Calculated properties

[DFT-PBE] monoclinic aluminium carbide (Al4C3) (C2/m), under +1.2% of biaxial strain in the (11-20) plane: a-axis length = 5.879 angstrom, length of lattice vector b = 3.343 angstrom, c-axis lattice parameter = 8.698 angstrom
[DFT-PBE] rhombohedral Pb2SSe (R-3m), (11-20) slab, 10.8 Å film (remark: doubtful: the gap is so narrow that the bands may be crossed or inverted): computed lowest direct bandgap = 0.198 eV; vs observed: bulk PbS0.5Se0.5 (alloy, Fm-3m): band gap 0.33 eV (300 K)
[PBE+D3] cubic LiZn (Pm-3m), (110) slab, 10.7 Å film: work function Φ = 3.56 eV
[HSE06@PBE] rutile hafnia, (001) slab, 8.1 Å film: EA = 1.70 eV; vs observed: HfO2 (phase not stated): electron affinity 2.5 eV
[AM05] AlTaO4 (Pbcn), (010) surface, 16.9 Å film: EA = 3.74 eV
[MACE-MPA-0 (machine-learned potential)] cubic germanium monotelluride (Fm-3m): E_form = -0.10 eV/atom; vs observed: GeTe (R3m): formation enthalpy -49.5 kJ/mol (powder, 298 K)
[r2SCAN+rVV10] GeSb2Se4, As substituting for Se (site 4 of 4) in a sheet, 1 in 16 (remark: doubtful): work function Φ = 5.12 eV
[SCAN] Ga3AsSb2 (I-4m2), (100) surface, 4.2 Å film (remark: doubtful: it includes the strain energy of another functional's geometry): surface energy = 0.50 J/m^2